Computed values

Sc5O6 (space group C2/m, monoclinic) by r2SCAN meta-GGA -> volume 11.6 Å³ per atom
MgHfRh2 (space group P4/mmm, tetragonal) by r2SCAN meta-GGA -> volume 16.0 Å³ per atom
K2Ag2GeSe4 (space group Fddd, orthorhombic) by r2SCAN meta-GGA -> volume 28.1 Å³ per atom
NaFe3O5 (space group Pnnm, orthorhombic) by r2SCAN+U -> volume 10.8 Å³ per atom
Cu2CrSe4 (space group P-42m, tetragonal) by r2SCAN+rVV10 -> volume 22.3 Å³ per atom
Zr3TlS (space group Cmcm, orthorhombic) by r2SCAN+rVV10 -> volume 21.0 Å³ per atom
HfCuSi (space group Pnma) by r2SCAN meta-GGA -> volume 15.0 Å³ per atom
FeNi (space group I41/amd) by r2SCAN meta-GGA -> volume 11.3 Å³ per atom; vs measured: FeNi (P4/mmm): volume 11.49 Å³/atom (diffraction)
Ga2MoO6 (space group P42/mnm, tetragonal) by r2SCAN meta-GGA -> volume 10.3 Å³ per atom
Nb2W3 (space group I4/mmm, tetragonal) by r2SCAN meta-GGA -> volume 16.6 Å³ per atom
K4UTeO8 (space group Cmmm, orthorhombic), nonmagnetic calculation by r2SCAN+rVV10 -> volume 16.1 Å³ per atom
RuIr7 (space group Fm-3m) by r2SCAN meta-GGA -> volume 14.1 Å³ per atom